| crystal | symmetry | method | result | measured |
|---|---|---|---|---|
| ZnAl$_4$As$_2$Se$_4$ | C222 | r2SCAN+rVV10 | E$_{form}$ -0.8 eV per atom | - |
| trimolybdenum phosphide | I-42m | r2SCAN+rVV10 | calculated energy band gap 0.0 eV | band gap 0 eV (a metal, no gap) |